Calculated properties

* Li3Mg2SbTe2 (No. 119): evGW0 from r2SCAN minimum direct band gap (evGW0) 3.51 eV
* MoS2 containing 10^19 Nb atoms/cm³, grown at 700 °C and anion richness 0.7 (0 = anion-poor, 1 = anion-rich): VASP (PBEsol) log₁₀ of the free-hole density nh in cm⁻³ 18.46, acceptor ionisation energy 0.0980 eV, log₁₀ solid solubility (cm⁻³) 20.64, μ − μ_sat -0.769 eV
* ThNi (Cmcm): r2SCAN+rVV10 formation enthalpy -0.37 eV/atom
* silicon grown at 850 °C with gallium and carbon doping concentrations of 10^20.3 and 10^19.2 cm⁻³: VASP (PBEsol with hybrid band edges) log₁₀ of the free-hole density nh in cm⁻³ 20.29, acceptor ionisation energy 0.0431 eV, μ − μ_sat 1.15 eV
* LiTaSe3 (No. 5): DFT (r2SCAN) ρ_calc 6.00 g/cc, E_compound − E_competing phases -1 meV per atom, E_coh 4.43 eV/atom
* ScWC2 (No. 166): DFT (r2SCAN) volume 11.1 A^3/atom
* LiGaGe (No. 216), (111) face: r2SCAN+rVV10 (remark: may be polar) surface energy σ 0.94 J m-2
* Hf(SeO3)2 (Pa-3): DFT (r2SCAN) ρ_calc 4.53 g/cc, E_coh 4.96 eV/atom
* LuCoIr2B2 (No. 65): DFT (r2SCAN) volume 12.2 A^3/atom
* CaCdN (No. 129): DFT (r2SCAN) formation enthalpy -0.53 eV/atom
* GaAs containing 10^18.5 Be atoms/cm³, grown at 850 °C and anion richness 0.75 (0 = anion-poor, 1 = anion-rich): VASP (PBEsol with hybrid band edges) (remark: in holes, at the solubility limit) log10 doping limit (cm⁻³) 20.15
* Ac3Mg3Ni2Ag (No. 189), (10-10) face, no spin: DFT (r2SCAN) surface energy σ 0.81 J m-2
* ZnNiSb2F16 (No. 14): hybrid DFT (HSE06) calculated Eg (direct) 3.17 eV
* La3Lu3Se7S2 (No. 11), pH: 7: a Pourbaix diagram (r2SCAN, with tabulated energies of ions and oxides) energy above the Pourbaix hull at pH = 7 and E = 1.23 V 4.14 eV/atom, dissolved plus gaseous atom fraction on an O- and H-free basis (pH = 7, E = 1.23 V) 100 %, volume of oxygen-bearing solid decomposition products relative to the original volume at 1.23 V and pH 7 0.0
* V2Si2O9 (No. 156): DFT (r2SCAN) net magnetic moment μ 0.00 μB per atom
* Tm2SiI2 (No. 166): rev-vdW-DF2 (remark: 4f moments left out) net magnetic moment μ 0.00 μB per atom
* SiC: 4H-SiC with 3 N added and 1 C removed, structure b4375c: our DFT code (PBEsol) energy change from the start -1.46 eV
* niccolite (nickel monoarsenide): DFT-PBE net magnetic moment μ 0.00 μB per atom
* solid solution of 50 mol% InSe in GaSe, Cd-doped at a level of 10^16.3 cm⁻³, after growth at 575 °C with anion share 0.7: our DFT code (r2SCAN) log₁₀ of the free-hole density nh in cm⁻³ 16.25, acceptor ionisation energy 0.0915 eV, log₁₀(compensating charge density/cm⁻³) 13.42, μ − μ_sat -0.313 eV
* CdSeO4 (cadmium selenate) (No. 31): DFT (r2SCAN) shallow-donor binding energy in the hydrogenic effective-mass approximation 102.03 meV, donor Bohr radius 9.2 Å, ε_static (point-charge screening) 8.1
* Be3HCO3(OH) (No. 6): DD-r2SCANH DD-r2SCANH minimum direct gap minus fundamental gap 0.00 eV
* Ba2H2Te (No. 164): DFT (r2SCAN) volume 30.5 A^3/atom
* La3PdAg2In3 (No. 189), (11-21) face: PET-MAD adsorption energy of intact N2 from a machine-learned potential, with geometries optimized by the same potential -1.29 eV
* ordered GaSe0.5S0.5 (No. 164), (0001) face: r2SCAN+rVV10 ionization potential (semilocal DFT) 5.68 eV, semi-local DFT electron affinity (EA) 3.96 eV
* ThGeSi (I-4m2), (105) surface: r2SCAN+rVV10 surface energy σ 0.99 J m-2
* D03 PrMg3: DFT (r2SCAN) formation enthalpy -0.15 eV/atom; vs expt.: formation enthalpy -46.7 kJ/mol
* ScPt2Si2 (C2/m): DFT-PBEsol volume 16.3 A^3/atom
* Y2Ag (No. 62): DFT (r2SCAN) volume 27.1 A^3/atom
* GaInAs2 system at a strain level of −2 percent: VASP (mBJ) radiative recombination constant B 0.759 10⁻¹⁰ cm³/s, direct electron Auger coefficient Cn (log10) -29.81 cm⁶/s, log10 of the phononless hole Auger coefficient -28.04 cm⁶/s, min(ΔEΓX, ΔEΓL) 0.453 eV
* TiSiAs (No. 129): DFT (r2SCAN) net magnetic moment μ 0.00 μB per atom
* La2NSe (No. 166), (10-14) face: DFT (r2SCAN) surface energy σ 0.59 J m-2
* H–Si(O)–S–Si–CH3 dimers at +0.5% strain: DFT-PBE strain and steric energy 1.25 eV per dimer, E_ion 4.77 eV